Simulation summary

Q: What does DFT-r2SCAN give for tetragonal Bi1 S4 Sr3 (100) (space group I4/mmm, No. 139) (slab thickness = 12.0 Å)?
A: The density of states within about 0.2 eV of the Fermi level is 0.234 states/eV per atom.

Task: estimate the DFT-HSE06 result for tetragonal Al2 Ru1 (space group I4/mmm, No. 139).
Answer: calculated widest gap near the Fermi level 0.482 eV and calculated gap between filled and empty levels 0.482 eV
Experiment gives Al2 Ru1 (Fddd) a band gap of 0.3 eV (polycrystal, 95% dense, Arrhenius fit of resistivity above 500 K).

Q: What does EV93 give for tetragonal Al4 Fe1 Ge2 Sc2 (100) (space group I4/mmm, No. 139) (slab thickness = 4.0 Å)?
A: The work function is 3.72 eV.

Q: What does DFT (LDA) give for tetragonal Cu2 Mn1 Ni1 (100) (space group I4/mmm, No. 139) (slab thickness = 7.0 Å) (remark: doubtful: it includes the strain energy of another functional's geometry)?
A: The surface energy is 2.39 J/m².

Task: estimate the r2SCAN+SOC result for substitutional boron on the carbon site (BC) (site 4 of 6) in trigonal Al1 C3 Ta2 Zr2 (space group P3m1, No. 156) (1 in every 24 substituted).
Answer: density of states within about 0.4 eV of the Fermi level 0.292 states/eV per atom

Q: What does PBEsol+U+SOC give for rhombohedral Ca1 O4 Pu1 (11-20) (space group R-3m, No. 166) (slab thickness = 3.8 Å)?
A: The ionization potential is 4.86 eV.

Q: What does DFT-PBEsol give for trigonal Ge1 I1 O6 Rb1 (11-20) (space group P312, No. 149) (slab thickness = 7.6 Å)?
A: The ionization potential is 6.50 eV.

Task: estimate the DFT (LDA) result for neutral antisite antimony on the indium sublattice (SbIn) (site 2 of 3) in monoclinic Al4 Ga1 In3 Sb8 (space group Pm, No. 6) (32-atom supercell).
Answer: calculated gap between filled and empty levels 0.000 eV

Q: What does DFT-r2SCAN give for tetragonal ordered Hg0.2Zn0.8Te (100) (space group I-4m2, No. 119) (slab thickness = 4.4 Å)?
A: The electron affinity is 3.27 eV.

Q: What does DFT-r2SCAN give for substitutional silver on the iridium site (AgIr) in cubic Ir1 Nb6 Ni1 (space group Pm-3, No. 200) (1 in every 4 substituted)?
A: The lattice constant a is 5.120 Å, the mean distance from the doped site to its 12 nearest neighbours is 2.902 Å and the change in volume per atom is 0.652 %.

Q: What does DFT-r2SCAN give for a neutral Sb vacancy in LaIrSb (space group P31m) (27-atom cell, from the pure elements)?
A: The formation energy is 1.27 eV.

Q: What does PET-OMat-S (machine-learned potential) give for the (001) surface of FeAl (space group Imma) (8.2 Å film)?
A: The surface energy is 1.56 J/m².

Task: estimate the DFT-r2SCAN result for substitutional zinc on the aluminum site (ZnAl) (10-fold site) in monoclinic Al8 La1 Mn4 (space group C2/m, No. 12) (1 in every 16 substituted) (remark: not the ground state).
Answer: density of states within about 0.4 eV of the Fermi level 0.508 states/eV per atom, spin polarisation near the Fermi level -40.38 %, net spin moment of the cell 23.35 μB and largest spin moment on one atom 3.213 μB

Task: estimate the DFT-PBEsol result for substitutional titanium on the vanadium site (Ti(V)) (site 2 of 3) in tetragonal Ir1 V7 (space group I4/mmm, No. 139) (1 in every 28 substituted).
Answer: substitution energy 0.42 eV

Q: What does DFT-HSE06 give for the (311) surface of Ni3Si (space group Pm-3m) (6.3 Å film)?
A: The work function is 4.70 eV.

Task: estimate the DFT-r2SCAN result for a neutral Na vacancy (11-fold site) in CsNa2Bi (space group P-3m1) (32-atom cell).
Answer: calculated widest gap near the Fermi level 0.430 eV and calculated gap between filled and empty levels 0.000 eV

Q: What does DFT-HSE06 give for rhombohedral ordered InTe0.5Se0.5 (11-20) (space group R-3m, No. 166) (slab thickness = 8.5 Å) (remark: doubtful: it includes the strain energy of another functional's geometry)?
A: The surface energy is 0.19 J/m².

Q: What does DFT-HSE06 give for scheelite-type SrMoO4 (space group I41/a, No. 88)?
A: The calculated widest gap near the Fermi level is 5.256 eV and the calculated gap between filled and empty levels is 5.256 eV.

Task: estimate the DFT-r2SCAN result for Ir substituting for Ga in wurtzite GaP (space group P63mc) (1 in 18).
Answer: calculated widest gap near the Fermi level 0.681 eV and calculated gap between filled and empty levels 0.000 eV
As measured, GaP (P63mc) has a band gap of 2.19 eV (nanostructure, film, 10 K, photoluminescence excitation).

Q: What does HISS give for orthorhombic Ba2 F6 Pb1 (space group Immm, No. 71)?
A: The calculated smallest direct gap is 7.410 eV.

Q: What does WC give for a (001) slab of In1 Sn2 (~7 Å thick, outermost Sn replaced by Sb) (remark: doubtful)?
A: The density of states within about 0.2 eV of the Fermi level is 0.749 states/eV per atom.

Q: What does DFT-r2SCAN give for orthorhombic P1 Pd1 Ti1 (001) (space group Pnma, No. 62) (slab thickness = 14.6 Å) (remark: doubtful: it includes the strain energy of another functional's geometry)?
A: The surface energy is 1.70 J/m².

Q: What does B3LYP give for Zn3Al2Te6 (space group R3)?
A: The calculated widest gap near the Fermi level is 2.733 eV and the calculated gap between filled and empty levels is 2.733 eV.

Q: What does HISS+SOC give for monoclinic Al2 As6 Ga3 In1 (100) (space group C2, No. 5) (slab thickness = 6.1 Å)?
A: The calculated smallest direct gap is 1.113 eV.

Q: What does DFT (LDA) give for a (0001) slab of Co3 Fe2 (~8 Å thick ({111} of the parent cubic lattice), outermost Co replaced by Pd)?
A: The density of states within about 0.2 eV of the Fermi level is 0.964 states/eV per atom, the spin polarisation near the Fermi level is -73.54 % and the largest spin moment on one atom is 2.772 μB.

Q: What does DFT-PBEsol give for Y2PtAl (space group P4/mmm)?
A: The density of states within about 0.2 eV of the Fermi level is 0.391 states/eV per atom, the mean Fermi velocity is 4.897 10⁵ m/s, the shear modulus (Hill average) is 39.20 GPa, the Young's modulus (Hill average) is 102.3 GPa, the elastic constant C11 is 136.7 GPa and the elastic constant C12 is 78.60 GPa.

Q: What does MS2 give for Ga2Al3Sb2P3 (space group Cm) (remark: doubtful: it includes the strain energy of another functional's geometry)?
A: The formation energy is -0.42 eV per atom.

Task: estimate the BEEF-vdW result for trigonal Al6 Cu3 Sr2 (space group P31m, No. 157).
Answer: density of states within about 0.4 eV of the Fermi level 0.445 states/eV per atom

Q: What does PET-MAD-S 1.6 (machine-learned potential) give for trigonal H4 Mg4 P1 Ra4 Sb3 (space group P3m1, No. 156)?
A: The elastic constant C44 is 18.87 GPa, the highest zone-centre vibration of the computed cell is 1020 cm⁻¹, the energy of mixing from RaMgPH and RaMgSbH in the P3m1 structure is 3.757 meV/atom, the Poisson's ratio (Hill average) is 0.290, the longitudinal speed of sound in a polycrystal is 3.323 km/s and the transverse speed of sound in a polycrystal is 1.808 km/s.

Task: estimate the AM05 result for a neutral manganese vacancy (VMn) in cubic Hf2 Ir1 Mn1 (space group Fm-3m, No. 225) (32-atom supercell, elemental reference states) (remark: doubtful: it includes the strain energy of another functional's geometry).
Answer: formation energy 0.76 eV

Q: What does vdW-DF-cx give for monoclinic Bi2 F1 In1 O4 (010) (space group C2/m, No. 12) (slab thickness = 6.8 Å)?
A: The calculated smallest direct gap is 2.337 eV.

Q: What does DFT-PBEsol give for Ag substituting for Ca in CaScAuSe3 (space group P21/m) (1 in 4)?
A: The substitution energy is 4.28 eV.